Simulation summary

r2SCAN+rVV10 gives monoclinic RbK2F7 (C2/m, No. 12) (remark: without LO-TO splitting) a highest-frequency Γ mode without LO–TO splitting of 511 1/cm.

r²SCAN gives monoclinic Na2SnI4 (C2/m, No. 12) a magnetization M of 0.0 μB/atom.

r2SCAN+rVV10 predicts that rhombohedral Rb3Au4 (R-3m, No. 166) has a heat of formation of -0.2 eV/atom.

r2SCAN+rVV10 predicts that trigonal BiSI (P3m1, No. 156) has a hole effective mass in the heaviest direction of 1.59 m_0, an energy separation to the next band at the valence band maximum of 0.52 eV, a minimum CB to CB+1 separation ΔE_min around the CBM of 0.68 eV and a minimum VB1–VB2 splitting over states near the VBM of 0.35 eV.

r²SCAN gives monoclinic AgBr2 (C2/m, No. 12) (wavelength: 633, thickness: 10) a minimum plasma frequency over polarization directions of 0.48 eV, a transparency bandwidth above the lowest plasmon energy of 0.64 eV, a power reflection coefficient at 633 nm of 42 %, a plasmonic quality factor −ε_1/ε_2 at 633 nm of 0.51, a color coordinate L* of 69 and an a* of -2.

GGA-PBEsol gives tetragonal YRu2Ge2 (I4/mmm, No. 139) a square-wire resistivity ρ (w = 8 nm, T = 300 K) of 23.5 uOhm cm.

r²SCAN predicts that Ac3BeAlS7 (P63) has a theoretical band gap of 2.6 eV.

r2SCAN+rVV10 gives orthorhombic KNbB2O6 (Pmn2_1, No. 31) a magnetization M of 0.0 μB/atom.

r²SCAN predicts that tetragonal Hf3P (I-4, No. 82) has a volumetric mass density of 12.40 g cm⁻³, an E_compound − E_competing phases of 13 meV atom⁻¹, a cohesion energy of 6.47 eV/atom and a DOS(E_F) of 0.47 per eV per atom.

HSE gives monoclinic AgAuCl2 (C2/m, No. 12) a theoretical band gap of 2.9 eV.

r2SCAN+rVV10 gives ScIr3B4 (P63/m) a V/N of 11 Å^3/atom. In the lab, it shows a volume of 10.69 Å³/atom (diffraction).

r2SCAN+U gives La2CoAlO6 (I4/m) (no spin) a volumetric mass density of 6.99 g cm⁻³.

isotropic Eliashberg theory in PBEsol gives SrAuBi (P63mc) a superconducting transition temperature from isotropic Eliashberg theory of 0.0 K.

r²SCAN gives PbHfO3 (R3c) a volumetric mass density of 10.14 g cm⁻³.

a calculation of effective masses (r2SCAN on HSE06's structure, without spin-orbit coupling) gives tetragonal ZnGa2GeN4 (I-42m, No. 121) an average effective mass of holes with the r²SCAN functional of 0.96 m_0, an electron density-of-states effective mass of 0.18 m_0, a minimum directional electron effective mass of 0.18 m_0, an electron effective mass in the heaviest direction of 0.19 m_0, a CB to CB+1 separation ΔE at the CBM k-point of 1.62 eV and a hole density-of-states effective mass of 1.27 m_0.

DD-RSH-CAM gives cubic BeF2 (I-43m, No. 217) a theoretical smallest vertical gap relative to the band gap E_g, both from DD-RSH-CAM of 0.06 eV.